Simulation summary

crystal  symmetry  system  lab value  functional  remark  result
HfMoCN  P3m1  -  -  SevenNet-l3i5 (machine-learned potential)  -  B0 335 GPa
Mg2ScPO2  I4/mmm  -  -  r²SCAN  -  ΔEf -2.41 eV/atom
Hf4CN2  Cmme  under an applied pressure of 2.5 GPa  -  PW91  -  average volume per atom 13.6 Å3/atom
GeBiGaSe4  I-4m2  under an applied pressure of 3 GPa  -  GGA-PBE  -  unit-cell edge length a 5.621 Å; c-axis lattice parameter 10.68 Å; crystallographic density Dx 6.570 g cm⁻³; average nearest-neighbor distance 2.700 Å; shortest Ga–X distance (X in the first shell) 2.557 Å; largest Ga–ligand distance in the first coordination shell 2.817 Å
ordered Hf0.5Ti0.5O2  P-4m2  -  -  SevenNet-l3i5 (machine-learned potential)  -  average volume per atom 10.7 Å3/atom
wurtzite ZnTe  P63mc  -  ZnTe (zincblende (B3), F-43m): formation enthalpy = -120 kJ/mol, or -0.624 eV/atom (298 K)  MACE-MPA-0 (machine-learned potential)  -  ΔEf -0.50 eV/atom
intermetallic NiAgCu2  P-3m1  -  -  PET-OMat-S (machine-learned potential)  -  B0 136 GPa
NaLiC2  Imm2  +3% biaxial strain in the (010) plane  -  PW91  -  conduction-band effective mass 0.79 m_e
ordered Mg0.5Cd0.5Se  R3m  keeping the MgZnSe2 lattice  -  HSE06@PBE  -  computed direct band gap 2.530 eV
Ti2Pt3S2Se8  P-3m1  -  -  PBE+D3(BJ)  -  computed electronic band gap 0.00 eV
Li2BiNbO6  R-3  -  -  GGA-PBEsol  without LO-TO splitting  highest-frequency Γ mode without LO–TO splitting 752 1/cm
ordered Zr0.5Ti0.5S2  P-4m2  -  -  GGA-PBEsol  doubtful: the gap is so narrow that the bands may be inverted  hole effective mass mh* harmonically averaged over directions 0.251 m_e
ordered InP0.2As0.8  I-4  +2% biaxial strain in (001), no Poisson relaxation  -  r2SCAN+D3(BJ)-ATM  doubtful: the gap is so narrow that the bands may be crossed or inverted  computed direct band gap 0.055 eV
FePtB2 (iron platinum boride)  I-4m2  -  -  GGA-PBEsol  -  average volume per atom 9.2 Å3/atom
B1 LiCl  -  (110)-plane biaxial strain: -2%  unstrained LiCl (Fm-3m): volume = 17.00 Å³/atom (diffraction)  r²SCAN  -  average volume per atom 16.2 Å3/atom
RbYOSe  Pmm2  -  -  HSEsol  -  computed direct band gap 1.589 eV
TiO2  P42/nmc  -  TiO2 (phase not stated): refractive index = 2.9 (at 488 nm, 298 K); TiO2 (rutile, P42/mnm): electronic permittivity = 7.3 (square of refractive index), size of the birefringence = 0.287 (at 589 nm)  GGA-PBE  -  mean high-frequency relative permittivity 7.861; mean long-wavelength refractive index 2.804; Δn (ne − no) -0.479
zincblende CdS  F-43m  -  CdS (F-43m): highest zone-centre phonon = 246 cm⁻¹ (film, 4.1 nm, 100 K, in situ resonant Raman)  MS2  without LO-TO splitting  highest-frequency Γ mode without LO–TO splitting 231 1/cm
intermetallic Fe9PtPd2  P4/mmm  (001)-plane biaxial strain: -0.5%  -  GGA-PBEsol  -  average DOS within approximately ±0.4 eV of the Fermi level 1.151 states/eV per atom; near-EF spin polarization -44.84 %; maximum local spin moment 2.676 Bohr magnetons; elastic strain energy 0.183 meV atom⁻¹; mean in-plane stress (negative in compression) -0.387 GPa
TiCr2NbO8  Cmmm  on the lattice of TiRu2NbO8  -  r²SCAN  -  magnetization M 0.42 Bohr magnetons per atom
CrMnPBi  P3m1  -  -  r²SCAN  -  computed electronic band gap 0.00 eV
ordered Si0.75Sn0.25  P-4m2  (001)-plane biaxial strain: +0.8%  -  DFT-LDA  without LO-TO splitting  highest-frequency Γ mode without LO–TO splitting 452 1/cm
GaS (gallium sulfide)  -  2D form  -  r²SCAN  -  E_vac − E_VBM 6.45 eV
ZnSnN2  R-3m  -  -  r²SCAN  doubtful  conduction-band effective mass 0.14 m_e